Experimentally, AgGaTe2 (I-42d) has a band gap of 1.32 eV. Within HSE06 hybrid DFT, silver gallium telluride [P-4m2] is found to have a calculated energy gap of 0.51 eV.
Fe6AlIn3Si6 [P1] was studied in HSE06 hybrid DFT, where its mass per unit volume equals 6.932 g/cm^3, its avg. NN distance rNN equals 2.311 Å, its a-axis lattice constant equals 4.657 Å, its cell length b equals 6.542 Å, its lattice parameter c equals 7.660 Å and its mean bond length at the Al site for 13-fold coordination equals 2.767 Å.
Within WC, MgTl2ZnF6 [P4/mmm] (remark: doubtful: it includes the strain energy of another functional's geometry) is found to have a heat of formation of -2.41 eV atom⁻¹.
La5TlSe2S2 [Cm] was studied in r2SCAN meta-GGA, where its heat of formation equals -1.97 eV atom⁻¹.
A (010)-oriented surface of CsNa2F3 [Immm] (film 9.1 angstroms in thickness) was studied in DFT (PBEsol), where its electron affinity χ equals 1.00 eV.
Within GAM, a nanosheet of Hf3VTe8 [R-3m] (1L) (remark: doubtful) is found to have a net magnetization of 0.14 μ_B/atom.
Fe6BGe2 [P-62m] was studied in SevenNet-0 (machine-learned potential), where its elastic modulus C44 equals 75.63 GPa, its Poisson's ratio νH in the Hill approximation equals 0.352, its polycrystalline longitudinal elastic wave velocity vl equals 5.426 km s⁻¹, its aggregate shear-wave velocity VS equals 2.591 km s⁻¹ and its θD^el equals 388.0 K.
Au4Cu2LiZn2 [C2/m] was studied in r²SCAN+SOC, where its volume equals 14.7 Å³ per atom.